ordered Sn0.5Ge0.5Te0.5Se0.5 [Pmn21] | r2SCAN+rVV10 | volume per atom: 27.9 Å^3/atom
HfK2Te2Cl [P-3m1] | r2SCAN+rVV10 | volume per atom: 30.2 Å^3/atom
IrLi2 [P6/mmm] | PBEsol | volume per atom: 13.0 Å^3/atom
Na4Hf3O9 [P212121] | r2SCAN0 | volume per atom: 12.6 Å^3/atom
ditellurium pentoxide (Te2O5) [P21/c] | HSE06 | volume per atom: 14.6 Å^3/atom [measured: Te2O5 (P21): volume 13.85 Å³/atom (diffraction)]
Mo3Ti3Sc [R-3] | r2SCAN | volume per atom: 16.7 Å^3/atom
Zn4H2SCl4 [I41/amd] | HSE06 | volume per atom: 23.7 Å^3/atom
BiInNi2Th2 [R3m] | r2SCAN | volume per atom: 24.1 Å^3/atom